Calculated properties

rSCAN run on rock-salt GeS in Fm-3m, No. 225 finished: mean atomic volume = 19.5 Å³ per atom; vs expt.: GeS (Pnma): volume = 20.48 Å³/atom (diffraction)
GFN1-xTB (tight binding) run on Sn2Si3 in C2/m finished: mean atomic volume = 25.3 Å³ per atom